First-principles data

Task: estimate the WC result for Na2CaHfTe4 (P2/m).
Answer: calculated energy gap 0.23 eV

Q: What does PET-OMAD-S (machine-learned potential) give for Mg3PCl3 (Pm-3m)?
A: The V/N is 19.9 A^3/atom.

Q: What does HSE06 hybrid DFT give for Ta2Ti (I4/mmm)?
A: The density of electronic states g(E) within roughly 0.2 eV on either side of the Fermi level is 1.403 states/eV per atom and the mean carrier speed at the Fermi energy is 4.429 10⁵ m/s.

Q: What does LDA (VWN) give for CdEr3N (Pm-3m)?
A: The net magnetization is 1.43 μ_B/atom.

Task: estimate the r2SCAN+D3(BJ)-ATM result for cubic KSrRhH6 (potassium strontium rhodium hydride) (F-43m) ((110) in-plane biaxial strain of +3%).
Answer: minimum optical phonon frequency ω_min at the Γ point (imaginary modes negative) 109.1 cm-1, orientationally averaged electronic relative permittivity ε_r,∞ 3.361 and polarization-averaged long-wavelength refractive index 1.833

Task: estimate the r2SCAN+D3(BJ) result for rhombohedral MgCdZn3O5 (magnesium cadmium zinc oxide) (R3m).
Answer: E_f -1.76 eV/atom

Q: What does HSE06 hybrid DFT give for monoclinic CsRbBi2S4 (cesium rubidium bismuth sulfide) (C2) (+3.6% [100]/[010] shear strain) (remark: without LO-TO splitting)?
A: The highest-frequency Γ mode without LO–TO splitting is 316 cm-1.

In the lab, unstrained MgSiO3 (R-3) shows a highest zone-centre phonon of 802 cm⁻¹ (powder, 293 K, Raman spectroscopy).
Task: estimate the GGA-PBEsol result for akimotoite (MgSiO3) (R-3) (+1.5% uniaxial strain along [1-100], other dimensions held) (remark: without LO-TO splitting).
Answer: highest-frequency Γ mode without LO–TO splitting 764 cm-1